{"compound": "Ba2CoPtN", "space_group": "No. 123", "method": "HSEsol", "remark": "not the ground state; doubtful", "K0 [GPa]": 79}
{"compound": "Hf4CrC2N3", "space_group": "No. 107", "method": "r2SCAN", "remark": "not the ground state", "formation energy per atom [eV per atom]": -1.35}
{"compound": "TaPt", "space_group": "Pm-3m", "method": "HSE06", "N(E) within ~0.2 eV of EF [states/eV per atom]": 1.046, "average band velocity magnitude at EF [10⁵ m/s]": 5.498}
{"compound": "Fe4PdAl5", "space_group": "No. 123", "method": "PBEsol+DMFT", "maximum long-time d-shell magnetic moment in the paramagnetic phase [Bohr magnetons]": 0.678, "largest instantaneous d-electron local moment [Bohr magnetons]": 1.761, "quasi-particle mass in units of the bare band mass": 1.668}
{"compound": "Ta", "space_group": "No. 66", "method": "PBEsol", "calculated Eg [eV]": 0.00, "expt.": "Ta (Im-3m): band gap = 0 eV (a metal, no gap)"}
{"compound": "C4H8N2S2", "space_group": "No. 15", "system": "at 4 GPa", "method": "HSE06+D3", "volume [A^3/atom]": 8.0, "expt.": "C4H8N2S2 (C2/c) at ambient pressure: volume = 9.57 Å³/atom (273 K, diffraction)"}
{"compound": "Mn3SeO8", "space_group": "No. 3", "method": "r2SCAN", "remark": "not the ground state", "net magnetization [μB/atom]": 0.75}
{"compound": "gamma-TeO2", "space_group": "P212121", "system": "+1% uniaxial strain along [001]", "method": "PBEsol", "direction-averaged hole mass mh (harmonic mean) [m0]": 3.272, "median of the optical transition energies [eV]": 5.923, "energy difference ΔE with respect to the unstrained lattice [meV/atom]": 0.087, "σ (uniaxial, tension positive) [GPa]": 0.376}
{"compound": "TiCr2NbO8", "space_group": "No. 21", "system": "at 6 GPa", "method": "PBEsol", "N(E) within ~0.4 eV of EF [states/eV per atom]": 0.302, "spin polarization ratio near the Fermi energy [%]": 97.58, "largest atomic spin magnetic moment [Bohr magnetons]": 2.331}
{"compound": "Co5Pd2", "space_group": "No. 71", "system": "spins alternating (110) planes", "method": "PBEsol", "volume [A^3/atom]": 11.6}
{"compound": "Ag2CdSiSe4", "space_group": "No. 31", "method": "MACE-MPA-0+D3(BJ) (machine-learned potential)", "GH [GPa]": 9.79, "Young's modulus E in the Hill approximation [GPa]": 27.55, "isotropic Poisson ratio (VRH)": 0.407, "polycrystalline longitudinal sound velocity [km/s]": 3.370, "transverse elastic wave velocity in the polycrystal [km/s]": 1.334, "elastic Debye temperature θD [K]": 153.2}
{"compound": "BiMoN3", "space_group": "No. 40", "method": "PET-OMAD-S (machine-learned potential)", "formation energy per atom [eV per atom]": 0.05}